HSE06 predicts that MgSiO3 post-perovskite [Cmcm] has an onset energy of strong light absorption (abs. coeff. 10/μm) of 8.434 eV, a power reflection coefficient at 589 nm of 6.846 %, an index of refraction n for 589 nm light of 1.709, a k (589 nm) of 0.000, an index of refraction n for 193 nm light of 1.845 and a k (193 nm) of 0.000. When MgSiO3 (enstatite (orthorhombic)) is measured, the refractive index is 1.65 (at 589 nm, single value).
r2SCAN predicts that potassium dititanate [C2/m] has an onset energy of strong light absorption (abs. coeff. 10/μm) of 4.255 eV, a power reflection coefficient at 589 nm of 10.71 %, an index of refraction n for 589 nm light of 1.973, a k (589 nm) of 0.000, an index of refraction n for 193 nm light of 2.043 and a k (193 nm) of 0.991.
r2SCAN gives Cs2AlH4F [P4/mmm] an onset energy of strong light absorption (abs. coeff. 10/μm) of 4.706 eV, a power reflection coefficient at 589 nm of 6.928 %, an index of refraction n for 589 nm light of 1.714, a k (589 nm) of 0.000, an index of refraction n for 193 nm light of 1.791 and a k (193 nm) of 0.525.
HSE06 predicts that Mg2Zn2SeTe3 [P-4m2] has an onset energy of strong light absorption (abs. coeff. 10/μm) of 3.450 eV, a power reflection coefficient at 589 nm of 18.94 %, an index of refraction n for 589 nm light of 2.541, a k (589 nm) of 0.000, an index of refraction n for 193 nm light of 1.958 and a k (193 nm) of 2.177.
r2SCAN gives Ga<sub>2</sub>AlN<sub>2</sub>P [Imm2] (biaxially strained by +1% in the (010) plane) an onset energy of strong light absorption (abs. coeff. 10/μm) of 3.293 eV, a power reflection coefficient at 589 nm of 23.29 %, an index of refraction n for 589 nm light of 2.864, a k (589 nm) of 0.075, an index of refraction n for 193 nm light of 2.674 and a k (193 nm) of 1.888.
HSE06 predicts that Hg<sub>2</sub>Cd<sub>6</sub>S<sub>7</sub>Se [P3m1] (using the Pb<sub>2</sub>Cd<sub>6</sub>S<sub>7</sub>Se cell parameters) has an onset energy of strong light absorption (abs. coeff. 10/μm) of 2.780 eV, a power reflection coefficient at 589 nm of 19.36 %, an index of refraction n for 589 nm light of 2.513, a k (589 nm) of 0.351, an index of refraction n for 193 nm light of 2.028 and a k (193 nm) of 1.079.
evGW0@PBEsol gives NaF<sub>5</sub> [I4<sub>1</sub>/amd] (at p = 10 GPa) an onset energy of strong light absorption (abs. coeff. 10/μm) of 1.781 eV, a power reflection coefficient at 589 nm of 73.56 %, an index of refraction n for 589 nm light of 6.421, a k (589 nm) of 6.486, an index of refraction n for 193 nm light of 0.273 and a k (193 nm) of 0.490.
r2SCAN gives Mg<sub>2</sub>HgMnTe<sub>4</sub> [P3m1] (remark: not the ground state) an onset energy of strong light absorption (abs. coeff. 10/μm) of 2.527 eV, a power reflection coefficient at 589 nm of 23.56 %, an index of refraction n for 589 nm light of 2.865, a k (589 nm) of 0.234, an index of refraction n for 193 nm light of 1.671 and a k (193 nm) of 2.066.
HSE06 predicts that Sc<sub>3</sub>InO<sub>6</sub> [R3] has an onset energy of strong light absorption (abs. coeff. 10/μm) of 6.045 eV, a power reflection coefficient at 589 nm of 11.36 %, an index of refraction n for 589 nm light of 2.017, a k (589 nm) of 0.000, an index of refraction n for 193 nm light of 2.965 and a k (193 nm) of 0.512.
PBEsol predicts that LuBiSi2O7 [C2] has an onset energy of strong light absorption (abs. coeff. 10/μm) of 4.424 eV, a power reflection coefficient at 589 nm of 12.23 %, an index of refraction n for 589 nm light of 2.076, a k (589 nm) of 0.000, an index of refraction n for 193 nm light of 2.176 and a k (193 nm) of 0.929.
HSE06 gives antimony trisulfide [R-3c] (at p = 1 GPa) an onset energy of strong light absorption (abs. coeff. 10/μm) of 2.416 eV, a power reflection coefficient at 589 nm of 31.46 %, an index of refraction n for 589 nm light of 3.554, a k (589 nm) of 0.045, an index of refraction n for 193 nm light of 1.745 and a k (193 nm) of 2.261. Experimentally, Sb2S3 (amorphous) at ambient pressure has a refractive index of 2.943 (at 800 nm, ellipsometry).
DSH predicts that TiSHBr [R3m] (using the TiSHCl cell parameters) has an onset energy of strong light absorption (abs. coeff. 10/μm) of 2.628 eV, a power reflection coefficient at 589 nm of 28.29 %, an index of refraction n for 589 nm light of 3.273, a k (589 nm) of 0.000, an index of refraction n for 193 nm light of 1.542 and a k (193 nm) of 2.211.
r2SCAN gives Al<sub>6</sub>PAs<sub>5</sub> [R3] an onset energy of strong light absorption (abs. coeff. 10/μm) of 3.344 eV, a power reflection coefficient at 589 nm of 27.08 %, an index of refraction n for 589 nm light of 3.170, a k (589 nm) of 0.000, an index of refraction n for 193 nm light of 1.473 and a k (193 nm) of 2.879.
B3LYP predicts that chalcopyrite-type zinc tin phosphide has an onset energy of strong light absorption (abs. coeff. 10/μm) of 2.769 eV, a power reflection coefficient at 589 nm of 30.98 %, an index of refraction n for 589 nm light of 3.503, a k (589 nm) of 0.156, an index of refraction n for 193 nm light of 2.004 and a k (193 nm) of 2.874.
HSE06 predicts that Na<sub>2</sub>CdSiSe<sub>4</sub> [I-42m] has an onset energy of strong light absorption (abs. coeff. 10/μm) of 3.624 eV, a power reflection coefficient at 589 nm of 14.85 %, an index of refraction n for 589 nm light of 2.254, a k (589 nm) of 0.000, an index of refraction n for 193 nm light of 2.123 and a k (193 nm) of 0.993.
GAM predicts that Ba<sub>2</sub>OTe [P4/nmm] has an onset energy of strong light absorption (abs. coeff. 10/μm) of 2.721 eV, a power reflection coefficient at 589 nm of 21.72 %, an index of refraction n for 589 nm light of 2.745, a k (589 nm) of 0.048, an index of refraction n for 193 nm light of 1.221 and a k (193 nm) of 1.557.
PBEsol predicts that ZnBi2O6 [Pnnm] (remark: doubtful: two programs disagree under PBEsol) has an onset energy of strong light absorption (abs. coeff. 10/μm) of 1.260 eV and an index of refraction n for 589 nm light of 2.479.
TASK predicts that calcium nitride [P6<sub>3</sub>/mmc] has an onset energy of strong light absorption (abs. coeff. 10/μm) of 3.654 eV, a power reflection coefficient at 589 nm of 14.34 %, an index of refraction n for 589 nm light of 2.219, a k (589 nm) of 0.000, an index of refraction n for 193 nm light of 1.442 and a k (193 nm) of 0.615.
r2SCAN-L predicts that Sb<sub>4</sub>Se<sub>2</sub>S<sub>3</sub> [C2/c] has an onset energy of strong light absorption (abs. coeff. 10/μm) of 1.570 eV, a power reflection coefficient at 589 nm of 40.04 %, an index of refraction n for 589 nm light of 3.912, an index of refraction n for 193 nm light of 1.344 and a k (193 nm) of 1.683.
EV93 predicts that CuHg<sub>2</sub>AlTe<sub>4</sub> [Pmn2<sub>1</sub>] has an onset energy of strong light absorption (abs. coeff. 10/μm) of 1.771 eV, a power reflection coefficient at 589 nm of 39.23 %, an index of refraction n for 589 nm light of 3.881, a k (589 nm) of 1.312, an index of refraction n for 193 nm light of 1.492 and a k (193 nm) of 2.068.
PBEsol predicts that MgTe [F-43m] has an onset energy of strong light absorption (abs. coeff. 10/μm) of 3.429 eV, a power reflection coefficient at 589 nm of 21.64 %, an index of refraction n for 589 nm light of 2.740, a k (589 nm) of 0.000, an index of refraction n for 193 nm light of 1.393 and a k (193 nm) of 2.486.
LAK predicts that osmium tetroxide [C2/c] (at p = 1.5 GPa) has an onset energy of strong light absorption (abs. coeff. 10/μm) of 3.775 eV, a power reflection coefficient at 589 nm of 15.96 %, an index of refraction n for 589 nm light of 2.330, a k (589 nm) of 0.000, an index of refraction n for 193 nm light of 2.709 and a k (193 nm) of 0.828.
r2SCAN+D3(BJ) gives trigonal selenium [P3<sub>1</sub>21] (shear strain of +3% between the [11-20] and [0001] directions) (remark: doubtful: it relaxed to a cell whose proportions differ from the given one's by over 8%) an onset energy of strong light absorption (abs. coeff. 10/μm) of 1.629 eV, a power reflection coefficient at 589 nm of 34.64 %, an index of refraction n for 589 nm light of 3.764, a k (589 nm) of 0.585, an index of refraction n for 193 nm light of 1.673 and a k (193 nm) of 1.163. In the lab, unstrained Se (trigonal, P3121) shows a refractive index of 3 (single crystal, at 589 nm, in the basal plane).
HSE06 gives SrB2O4 [Cccm] an onset energy of strong light absorption (abs. coeff. 10/μm) of 9.889 eV, a power reflection coefficient at 589 nm of 5.747 %, an index of refraction n for 589 nm light of 1.631, a k (589 nm) of 0.000, an index of refraction n for 193 nm light of 1.755 and a k (193 nm) of 0.000. In experiments on SrB2O4 (Pbcn), the refractive index is 1.66 (powder, at 589 nm, greatest principal value, grain immersion).
PBEsol predicts that Sc<sub>2</sub>MnTeO<sub>8</sub> [Cmmm] (AFM stacking of FM (010) layers) has an onset energy of strong light absorption (abs. coeff. 10/μm) of 2.371 eV, a power reflection coefficient at 589 nm of 23.79 %, an index of refraction n for 589 nm light of 2.877, a k (589 nm) of 0.262, an index of refraction n for 193 nm light of 1.782 and a k (193 nm) of 1.347.
N12-SX gives AgCuBi<sub>2</sub>O<sub>2</sub>S<sub>2</sub> [P-4m2] an onset energy of strong light absorption (abs. coeff. 10/μm) of 2.589 eV, a power reflection coefficient at 589 nm of 29.22 %, an index of refraction n for 589 nm light of 3.348, a k (589 nm) of 0.133, an index of refraction n for 193 nm light of 2.491 and a k (193 nm) of 1.996.
HSE06 gives Ca<sub>4</sub>Zr<sub>3</sub>O<sub>10</sub> [I4/mmm] (using the Sr<sub>4</sub>Zr<sub>3</sub>O<sub>10</sub> cell parameters) an onset energy of strong light absorption (abs. coeff. 10/μm) of 5.695 eV, a power reflection coefficient at 589 nm of 10.58 %, an index of refraction n for 589 nm light of 1.964, a k (589 nm) of 0.000, an index of refraction n for 193 nm light of 2.765 and a k (193 nm) of 0.558.
HSEsol+SOC predicts that CaHfPb<sub>2</sub>O<sub>6</sub> [F-43m] has an onset energy of strong light absorption (abs. coeff. 10/μm) of 4.728 eV, a power reflection coefficient at 589 nm of 14.76 %, an index of refraction n for 589 nm light of 2.248, a k (589 nm) of 0.000, an index of refraction n for 193 nm light of 2.055 and a k (193 nm) of 1.164.
PBEsol predicts that thortveitite-type zinc pyrophosphate has an onset energy of strong light absorption (abs. coeff. 10/μm) of 5.966 eV, a power reflection coefficient at 589 nm of 8.782 %, an index of refraction n for 589 nm light of 1.842, a k (589 nm) of 0.000, an index of refraction n for 193 nm light of 2.258 and a k (193 nm) of 0.281.
HSE06 predicts that HgBe<sub>7</sub>S<sub>6</sub>Se<sub>2</sub> [P3m1] has an onset energy of strong light absorption (abs. coeff. 10/μm) of 4.544 eV, a power reflection coefficient at 589 nm of 18.05 %, an index of refraction n for 589 nm light of 2.476, a k (589 nm) of 0.052, an index of refraction n for 193 nm light of 3.325 and a k (193 nm) of 0.702.
GW (G0W0@r2SCAN) predicts that YSeH [P-6m2] has an onset energy of strong light absorption (abs. coeff. 10/μm) of 4.072 eV, a power reflection coefficient at 589 nm of 22.22 %, an index of refraction n for 589 nm light of 2.784, a k (589 nm) of 0.000, an index of refraction n for 193 nm light of 2.785 and a k (193 nm) of 2.378.
TASK predicts that AgAlGeS<sub>4</sub> [I-4] has an onset energy of strong light absorption (abs. coeff. 10/μm) of 3.806 eV, a power reflection coefficient at 589 nm of 15.35 %, an index of refraction n for 589 nm light of 2.288, a k (589 nm) of 0.000, an index of refraction n for 193 nm light of 2.624 and a k (193 nm) of 1.385.